Simulation summary

ordered Hf<sub>0.75</sub>Ti<sub>0.25</sub>O<sub>2</sub> [P-43m]; r²SCAN; ΔE<sub>f</sub> -3.7 eV per atom
Au1 Cu3 Zn4 [P4/mmm]; LDA; atomic volume 13 A^3/atom
Ta3W2Ru [P4/mmm]; GGA-PBEsol; electronic density of states near the Fermi level (within about 0.2 eV) 0.530 states/eV per atom; modulus of rigidity (Hill average) 99.88 GPa; modulus of elasticity (Hill average) 266.6 GPa; C<sub>11</sub> 415.9 GPa; C<sub>12</sub> 217.6 GPa; C<sub>13</sub> 178.4 GPa
In1 N1 [F-43m]; GFN1-xTB (tight binding); atomic volume 17 A^3/atom; vs experimental value: In1 N1 (P63mc): volume = 15.39 Å³/atom (diffraction)
BaSrMnWO6 [F-43m]; r²SCAN; largest normal-mode wavenumber at the simulation cell's Brillouin-zone center 826.5 cm^-1; largest single-site spin moment (m<sub>max</sub>) 4.320 μ_B
La4 Pd3 Pt3 Sr2 [I4/mmm]; HSEsol; computed band gap 0.0 eV
Cu2 La1 Lu1 O2 Te2 [P4mm]; GGA-PBEsol (remark: doubtful); static k value 21
Te1 V3 [Pm-3n]; PET-OMAD-S (machine-learned potential) (remark: without LO-TO splitting); highest Γ-point phonon frequency 285 cm^-1
Cd1 Ge1 Na2 Se2 Te2 [C2]; r²SCAN; computed direct band gap 1.152 eV
ordered SrMnSn<sub>0.25</sub>Ge<sub>0.75</sub> [I4mm]; GGA-PBEsol (remark: not the ground state); electronic density of states near the Fermi level (within about 0.4 eV) 0.858 states/eV per atom; spin polarization near the Fermi level -11.33 %; modulus of rigidity (Hill average) 23.90 GPa; modulus of elasticity (Hill average) 59.24 GPa; largest normal-mode wavenumber at the simulation cell's Brillouin-zone center 223.6 cm^-1; largest single-site spin moment (m<sub>max</sub>) 3.285 μ_B
Ir1 La1 Zn1 [P-6m2]; r2SCAN+SOC; electronic density of states near the Fermi level (within about 0.2 eV) 0.474 states/eV per atom
beta-Y2Si2O7 [C2/m], +2% biaxial strain in the (001) plane; GGA-PBEsol; static k value 10
ordered In<sub>0.5</sub>Al<sub>0.25</sub>Ga<sub>0.25</sub>S [I-42m]; PET-MAD-S 1.6 (machine-learned potential); lowest zone-centre optic mode frequency (negative when imaginary) -54.66 cm^-1
Cs1 I1 O3 [R3m]; r2SCAN+D4; atomic volume 20 A^3/atom; vs experimental value: volume = 20.37 Å³/atom (296 K, diffraction)
C2 F6 O6 S1 Se1 Zn1 [R3]; LDA (remark: doubtful: it includes the strain energy of another functional's geometry); ZnS<sub>2</sub>C<sub>2</sub>O<sub>6</sub>F<sub>6</sub>–ZnSe<sub>2</sub>C<sub>2</sub>O<sub>6</sub>F<sub>6</sub> mixing energy (R-3 endmembers as reference) 1.453 meV/atom
Ca1 Cu1 P1 [P6<sub>3</sub>/mmc]; HSE (remark: without LO-TO splitting); highest Γ-point phonon frequency 293 cm^-1